First-principles data

Task: estimate the r2SCAN result for FePdSrAs2 (F222) (under uniaxial strain of +0.8% in the [001] direction).
Answer: volume 20.3 Å³ per atom

Q: What does r2SCAN give for chalcopyrite AlCuS2 (+1% biaxial strain parallel to (110))?
A: The volume is 18.6 Å³ per atom.
In experiments on unstrained AlCuS2 (I-42d), the volume is 18.57 Å³/atom (diffraction).

Q: What does r2SCAN+rVV10 give for V2MnPd9 (P4/mmm)?
A: The magnetic moment is 0.57 μB per atom.

Q: What does r2SCAN give for TiMn2S4 (Cm) (-0.8% biaxial strain parallel to (001))?
A: The density of states within about 0.2 eV of the Fermi level is 0.310 states/eV per atom, the spin polarisation near the Fermi level is 47.26 %, the largest spin moment on one atom is 4.312 μB, the energy relative to the unstrained cell is 1.230 meV/atom and the mean in-plane stress, positive in tension is -0.948 GPa.

Q: What does r2SCAN give for Ni2FeTa (P4/mmm) (remark: doubtful: the run may have ended in a false, metastable or unconverged electronic or spin state)?
A: The elastic constant C11 is 214.4 GPa, the elastic constant C12 is 129.9 GPa, the elastic constant C13 is 234.1 GPa and the elastic constant C33 is 284.9 GPa.

Q: What does LDA give for NaSrSbCl6 (P312) (on the lattice of NaCaSbCl6) (remark: doubtful)?
A: The electron effective mass is 1.87 electron masses.

Q: What does HSE12s give for InCr4Te8 (F-43m) (UUDD spin arrangement)?
A: The calculated band gap is 0.00 eV.

Task: estimate the mBEEF result for Rh3Mn2Sb (P-3m1) (+3% biaxial strain parallel to (0001)).
Answer: calculated band gap 0.00 eV

Task: estimate the HSE06 result for Al3RuHf2 (P6_3/mmc) (+3.6% [11-20] uniaxial strain, lateral dimensions fixed).
Answer: calculated band gap 0.00 eV

Q: What does HSE06+D3 give for C2H8MgN2O4Te2 (P2_1/c) (P = 8 GPa)?
A: The calculated smallest direct gap is 3.240 eV.

Task: estimate the PET-OMat-S (machine-learned potential) result for Zn2Ag2Ca3P4 (P-3m1).
Answer: shear modulus (Hill average) 36.55 GPa, Young's modulus (Hill average) 92.17 GPa, elastic constant C11 134.7 GPa, elastic constant C12 56.66 GPa, elastic constant C13 30.41 GPa and elastic constant C33 92.53 GPa

Q: What does BEEF-vdW give for WTl2Br6 (Fm-3m)?
A: The density of states within about 0.2 eV of the Fermi level is 1.331 states/eV per atom.